zinc silicate phase II
functional: HSE06@PBE
computed direct band gap: 4.746 eV
measured: Zn2SiO4 (willemite, R-3): band gap = 5.4 eV

ordered Sc₀.₇₅Al₀.₂₅N in C2/m
functional: r²SCANh
computed direct band gap: 2.416 eV

InSc₂Al₃N₆ in Amm2
functional: r²SCAN
computed direct band gap: 2.194 eV

YScInN3 in P3m1
functional: GGA-PBEsol
computed direct band gap: 1.982 eV

layered LiCoO2 in R-3m
functional: GW (G₀W₀@PBE)
computed direct band gap: 1.848 eV

BST50 in P4mm
functional: HSE
computed direct band gap: 3.846 eV
measured: BaSrTi2O6 (alloy, Pm-3m): smallest direct gap = 3.96 eV (film, optical transmittance)

cubic SrF2 in Fm-3m, -1.2% biaxial strain in the (110) plane
functional: PBE+D3(BJ)
computed direct band gap: 6.940 eV

MoSSe in P3̄m1
functional: GGA-PBE
computed direct band gap: 1.586 eV

GeWO₅ in I4mm, at 20 GPa
functional: PBE+SOC
computed direct band gap: 2.392 eV

ordered Si₀.₅Ge₀.₅ in Cc, -1% biaxial strain in the (010) plane
functional: GGA-PBEsol
computed direct band gap: 0.364 eV

PbZnS2 in P3m1
functional: HSE06@PBE
computed direct band gap: 2.321 eV

TiPN₃ in Amm2
functional: HSE
computed direct band gap: 1.570 eV